## Sc4RhPd2Au (R-3m)
PET-OMAD-S (machine-learned potential) results
arithmetic mean of the Voigt and Reuss shear moduli: 39.80 GPa
isotropic Young's modulus in the Voigt–Reuss–Hill (VRH) scheme: 107.2 GPa
single-crystal elastic constant C11: 176.4 GPa
single-crystal elastic constant C12: 93.72 GPa
single-crystal elastic constant C13: 82.97 GPa
single-crystal elastic constant C33: 181.8 GPa

## TaNb2Si6 (C222), (001) surface plane, 13.1 Å slab
MS-B86bl results
D(E) averaged from about 0.2 eV below to about 0.2 eV above E_F: 0.590 states/eV per atom

## CsCuF3 (P4/mbm), (101) surface plane, 11.7 Å slab
r2SCAN results
electron affinity χ: 5.11 eV

## ordered In0.125Ga0.625Al0.25As (C2)
r²SCAN+rVV10 results
m_e*: 0.08 m0

## Nb3Au2, slab cut parallel to the (110) plane, thickness of about 10 Å, with substitution of the outermost Nb by V
r2SCAN results
E_vac − E_F: 4.58 eV

## HfRh2Zn (Fm-3m)
HSE06 results
D(E) averaged from about 0.4 eV below to about 0.4 eV above E_F: 0.165 states/eV per atom

## La2PdPtGa4Al8 (I4/mmm)
rMS-RPBEl results
remark: doubtful: the cell isn't fully relaxed
average volume per atom: 19.1 A^3/atom

## NiPd3Pt4Sn4 (Cm)
r2SCAN results
D(E) averaged from about 0.4 eV below to about 0.4 eV above E_F: 0.312 states/eV per atom

## IrPtSn4 (P4/mmm), Cu at the Ir position, 1 out of 4
HSE06 results
substitution energy: 1.75 eV

## SnSiC4N8 (P-43m)
LDA results
median optical excitation energy: 6.238 eV

## TaCo (Cmcm)
WC results
D(E) averaged from about 0.4 eV below to about 0.4 eV above E_F: 1.133 states/eV per atom

## Ta5Rh (Cmmm), neutral Rh-on-Ta antisite (next to 2 Rh and 12 Ta), supercell of 36 atoms
HSE06 results
D(E) averaged from about 0.4 eV below to about 0.4 eV above E_F: 0.596 states/eV per atom

## Sc2Zn (I4/mmm)
HSE06 results
D(E) averaged from about 0.2 eV below to about 0.2 eV above E_F: 0.671 states/eV per atom
average v_F: 2.981 10⁵ m/s

## LiScSi2O6 clinopyroxene (C2/c)
rigid-ion Morse (force field) results
average volume per atom: 11.1 A^3/atom
experimental value: volume 11.01 Å³/atom (diffraction)

## ZrIn3 (I4/mmm), (100) surface, 4.2 Å film
r2SCAN results
D(E) averaged from about 0.2 eV below to about 0.2 eV above E_F: 0.784 states/eV per atom

## HfMnIr2Co2Al2 (P-4m2), neutral Hf-site vacancy, supercell of 32 atoms
PBEsol results
D(E) averaged from about 0.4 eV below to about 0.4 eV above E_F: 0.597 states/eV per atom
near-E_F spin polarization: 35.99 %
total spin moment per cell: 16.96 μB
maximum atom-resolved spin moment: 2.901 μB